With SevenNet-0 (machine-learned potential), we obtain for TaTiPt10 (Pmmm) a frequency of the lowest Γ-point optical mode (negative values denote imaginary frequencies) of 20.40 cm⁻¹. Experimentally, unstrained V2O3 (R-3c) has a volume of 9.88 Å³/atom (diffraction). With PBEsol, we obtain for corundum-type V2O3 (R-3c) (+1% biaxial strain in the (11-20) plane) (remark: doubtful) a volume per atom of 9.5 Å3/atom. With r2SCAN, we obtain for V2FeNi3 (P4/mmm) a magnetization M of 0.59 μB/atom. Calculations on IrPd2AgO6 (R3) (on the lattice of IrNi2AgO6) with HSE06 yield a computed energy gap of 0.00 eV. Calculations on Sr2BiSbO4BrCl (Pm) (at 8 GPa) with HSE06 yield a volume per atom of 19.2 Å3/atom. With r2SCAN, we obtain for Re3Pt12Cu (P4/mmm) an a-axis length of 3.903 Å, a c-axis length of 15.65 Å, a calculated density of 20.64 g cm⁻³, a mean nearest-neighbor separation of 2.736 Å, a minimum first-shell coordination distance d_min of Pt of 2.698 Å and a longest Pt bond length in the first coordination shell of 2.825 Å. With r2SCAN, we obtain for Sr8InN4 (R-3m) a heat of formation of -0.62 eV per atom. With HISS, we obtain for Rh3Ni3Ru2Al8 (P4/mmm) (+1% biaxial strain in the (001) plane, other dimensions held) a computed energy gap of 0.00 eV. Calculations on TmCuGe (P6_3mc) with PBEsol (remark: doubtful) yield a DOS within ~0.2 eV of EF of 2.837 states/eV per atom. Calculations on Pb3ZnSe2Te2 (R-3m) with GFN1-xTB (tight binding) yield a frequency of the lowest Γ-point optical mode (negative values denote imaginary frequencies) of -29.29 cm⁻¹. With LDA, we obtain for TiOsFeAl (F-43m) (+2.4% biaxial strain in the (001) plane) an orbital magnetic moment μL of the most magnetic species of 0.057 μB, an energy difference ΔE with respect to the unstrained lattice of 15.90 meV per atom and a half-trace of the in-plane stress tensor (compression negative) of 8.269 GPa. With r2SCAN, we obtain for HfMnRhGe (F-43m) a bulk modulus B0 of 207 GPa.